Simulation summary

CuI [P4/nmm], -1% uniaxial strain along [110] / r2SCAN+rVV10 (remark: without LO-TO splitting) / highest optical phonon frequency at Γ: 149 cm⁻¹; vs experimental value: unstrained CuI (zinc blende (gamma), F-43m): highest zone-centre phonon = 133.3 cm⁻¹ (single crystal, 10 K, first-order Raman scattering)
Pt₃NiSiGe₃ [Pm, #6] / GGA-PBE / N(E) within ~0.2 eV of EF: 0.291 states/eV per atom